C15 ScAl2, titanium atom occupying a scandium lattice site, 1 in 8 by LDA → DOS within ~0.4 eV of EF 0.552 states/eV per atom
TiNbGeSi3 in C222 by PET-MAD-S 1.6 (machine-learned potential) → E_f -0.49 eV atom⁻¹
zinc blende GaN(1 1 0) slab, 8.0 Å film by PBEsol → valence band maximum below the vacuum level 5.81 eV [experiment: GaN (P63mc): ionisation energy 7.5 eV (p-type; sum of electron affinity and band gap)]
GaTaO4 in Cmc21 by PBE → calculated band-gap energy 2.40 eV [experiment: GaTaO4 (P2/c): band gap 4.61 eV (powder, diffuse reflectance)]
VGaSb(0001) slab in P3112, 6.9 Å film by PET-OMat-S (machine-learned potential) → E_surf 0.85 J m⁻²
AuGaAl in F-43m by PBE → atomic volume 19.1 Å³ per atom
Zn2SSe in R3m, neutral zinc interstitial, 28-atom cell, from the pure elements by PBE → defect formation energy 2.90 eV
InGaN2 in I-42d, cadmium atom occupying a gallium lattice site, 1 in 8 by r²SCAN (remark: doubtful) → total spin moment per cell 0.408 Bohr magnetons, maximum local spin moment 0.076 Bohr magnetons
CrSeTe in P3m1, neutral Te vacancy, 27-atom cell, from the pure elements by LDA (remark: doubtful: it includes the strain energy of another functional's geometry) → defect formation energy 1.49 eV
MgGa2SnN4 in Pm by MACE-MPA-0 (machine-learned potential) → bulk modulus K 127 GPa
PtNiGeSi(1 1 0) slab in P4mm, 7.1 Å film by revPBE → DOS within ~0.2 eV of EF 0.349 states/eV per atom
Al3In5P2As2Sb4 in Cm by PET-OMat-S+D3(BJ) (machine-learned potential) → atomic volume 28.5 Å³ per atom
B1 LiCl(0 0 1) slab, 7.6 Å film by LDA → EA 1.33 eV
rock salt SnSe(1 1 0) slab in Fm-3m, 6.3 Å film by PBE (remark: doubtful: it includes the strain energy of another functional's geometry) → E_surf 0.46 J m⁻²
In4Se3S in P3m1, neutral selenium vacancy (site 1 of 3), 32-atom cell, from the pure elements by PBE+D3(BJ) → defect formation energy 2.24 eV
NbSSe in P-3m1 by vdW-DF-cx → DOS within ~0.2 eV of EF 0.887 states/eV per atom
SiO2(1 1 0) slab in I-4, 12.5 Å film by LDA → calculated band-gap energy 3.61 eV [experiment: bulk SiO2 (phase not stated): band gap 9.0 eV (300 K)]
rhombohedral LiNbO3(11-20) slab in R3c, 7.8 Å film by SevenNet-0 (machine-learned potential) → E_surf 0.95 J m⁻²
CdO in Imm2, neutral Cd vacancy, under -1% of biaxial strain in the (110) plane, 32-atom cell by PBE → total spin moment per cell 1.951 Bohr magnetons, maximum local spin moment 0.298 Bohr magnetons
SrVN2 in P21/c, (010) surface, 7.3 Å film by PBE → E_vac − EF 2.77 eV
Ge3Si(11-20) slab in P3m1, 4.0 Å film, hydrogen-capped by PBE → EA 2.86 eV
MgZn3O4 in P3m1, (11-20) surface, 6.5 Å film by PBEsol → E_surf 1.14 J m⁻²
In3GaO6 in R3 by PBEsol → mean clamped-ion dielectric constant 4.964, directionally averaged long-wavelength refractive index 2.228
VNbO5 in Pmc21 by optB86b-vdW+U (remark: doubtful) → hole conductivity effective mass (directional harmonic mean) 3.579 m_e
LiCrTiO4 in Imma, neutral lithium-on-chromium antisite, 28-atom cell by PBE+U → calculated ε(lowest unoccupied) − ε(highest occupied) 0.905 eV
Mg4Zn2O5Cl in P3m1, far pair by r2SCAN0 (remark: doubtful) → calculated maximum bandgap in the neighbourhood of the Fermi energy 2.959 eV
AuCuSnBi in Pmm2 by LAK → DOS within ~0.4 eV of EF 0.408 states/eV per atom
NiAs-type CrTe by PBE → DOS within ~0.4 eV of EF 0.566 states/eV per atom, spin polarization near the Fermi level 44.36 %, maximum local spin moment 4.082 Bohr magnetons [experiment: ordered moment 2.45 μB (NiAs type, for Cr)]
CaCdCl4 in C2/m by PBE+D3 → calculated minimum direct band gap 3.741 eV
HfTiO4 in C2/m, (001) surface, 19.5 Å film by PBE → E_surf 1.13 J m⁻²
Cd2SSe(11-20) slab in R3m, 8.6 Å film by HSE06 → EA 4.04 eV
MgZnTe2(11-20) slab in P3m1, 4.4 Å film by PBEsol → calculated band-gap energy 2.82 eV